DFT (r2SCAN) run on Zn4TeS3 (P63mc) finished: density = 4.656 g/cm3, mean NN distance = 2.382 Å, lattice parameter a = 7.868 Å, lattice parameter c = 6.457 Å, mean bond length at the S site for 4-fold coordination = 2.358 Å, mean bond length at the Te site for 4-fold coordination = 2.596 Å
hybrid DFT (HSE06) run on Ag₂CdGeSe₂S₂ (P1, #1) finished: density = 5.181 g/cm3, mean NN distance = 2.391 Å, lattice parameter a = 5.951 Å, cell length b = 5.950 Å, lattice parameter c = 6.993 Å, mean distance between the silver site and the 4 closest atoms = 2.631 Å
DFT (r2SCAN) run on TiRu2RhAl2 (Cmmm) finished: density = 8.256 g/cm3, mean NN distance = 2.589 Å, lattice parameter a = 4.272 Å, cell length b = 12.60 Å, lattice parameter c = 3.040 Å, mean distance between the rhodium site and the 8 closest atoms = 2.614 Å
DFT (r2SCAN) run on Ca₂MgZn₃ (R3̄m, #166) finished: density = 3.877 g/cm3, mean NN distance = 2.988 Å, lattice parameter a = 5.684 Å, lattice parameter c = 13.80 Å, mean distance between the zinc site and the 6 closest atoms = 2.837 Å
DFT (r2SCAN) run on Ga₄SeSTe₄ (P1, #1) finished: density = 5.007 g/cm3, mean NN distance = 2.436 Å, lattice parameter a = 7.048 Å, cell length b = 7.097 Å, lattice parameter c = 7.962 Å, mean bond length at the Se site for 2-fold coordination = 2.352 Å
r2SCAN+rVV10 run on WSTe (C2/m, #12) finished: density = 8.689 g/cm3, mean NN distance = 2.526 Å, lattice parameter a = 13.91 Å, cell length b = 3.311 Å, lattice parameter c = 5.712 Å, ∠(a, c) of the conventional cell = 93.30 degrees
DFT (r2SCAN) run on Mg₂ZnCdSe₄ (I4̄, #82) finished: density = 4.336 g/cm3, mean NN distance = 2.518 Å, lattice parameter a = 5.919 Å, lattice parameter c = 11.86 Å, mean distance between the selenium site and the 4 closest atoms = 2.566 Å
hybrid DFT (HSE06) run on Rb₂KAlF₆ (P3̄m1, #164) finished: density = 2.734 g/cm3, mean NN distance = 2.097 Å, lattice parameter a = 6.151 Å, lattice parameter c = 6.506 Å, mean distance between the potassium site and the 6 closest atoms = 2.640 Å; vs experiment: Rb2KAlF6 (elpasolite, Fm-3m): density 3.554 g/cm³ (single crystal, 293 K, X-ray density, single-crystal X-ray diffraction)
DFT-PBEsol run on V₄Cr₂N₃ (C2, #5) finished: density = 6.536 g/cm3, mean NN distance = 1.934 Å, lattice parameter a = 4.811 Å, cell length b = 8.318 Å, lattice parameter c = 4.442 Å, ∠(a, c) of the conventional cell = 90.39 degrees
DFT (r2SCAN) run on Cu₂Al₇ (P3̄1m, #162) finished: density = 3.928 g/cm3, mean NN distance = 2.659 Å, lattice parameter a = 4.873 Å, lattice parameter c = 6.494 Å, mean distance between the copper site and the 12 closest atoms = 2.734 Å
DFT (r2SCAN) run on VSi₂C₃ (P3m1, #156) finished: density = 3.674 g/cm3, mean NN distance = 1.897 Å, lattice parameter a = 3.093 Å, lattice parameter c = 7.808 Å, mean distance between the vanadium site and the 4 closest atoms = 1.965 Å
DFT (r2SCAN) run on NbCo₄Al (F4̄3m, #216), ε_[001] = -0.75%, uniaxial finished: density = 8.308 g/cm3, mean NN distance = 2.435 Å, min. Co–1NN distance = 2.296 Å, distance from Co to its farthest first-shell neighbor = 2.354 Å, average strain perpendicular to the loading direction = 0.262 %
DFT-PBEsol run on BaCa₃Zn₂ (P4mm, #99) finished: density = 3.432 g/cm3, mean NN distance = 3.175 Å, lattice parameter a = 3.743 Å, lattice parameter c = 13.41 Å, average distance from the Ca site to the atoms in its nearest-neighbour shell = 3.470 Å
DFT (r2SCAN) run on BaPtZn₂Si (I4mm, #107) finished: density = 7.920 g/cm3, mean NN distance = 2.676 Å, lattice parameter a = 4.453 Å, lattice parameter c = 10.39 Å, mean distance between the silicon site and the 5 closest atoms = 2.559 Å
DFT (r2SCAN) run on Zr₂BS (P6₃/mmc, #194) finished: density = 5.654 g/cm3, mean NN distance = 2.484 Å, lattice parameter a = 3.521 Å, lattice parameter c = 12.33 Å, mean distance between the boron site and the 6 closest atoms = 2.410 Å; vs experiment: a = 3.5, c = 12.271 Å (293 K, powder XRD)
hybrid DFT (HSE06) run on Sc₂Y₃AlN₆ (Cmmm, #65) finished: density = 5.142 g/cm3, mean NN distance = 2.205 Å, lattice parameter a = 4.700 Å, cell length b = 13.66 Å, lattice parameter c = 4.702 Å, mean distance between the yttrium site and the 6 closest atoms = 2.365 Å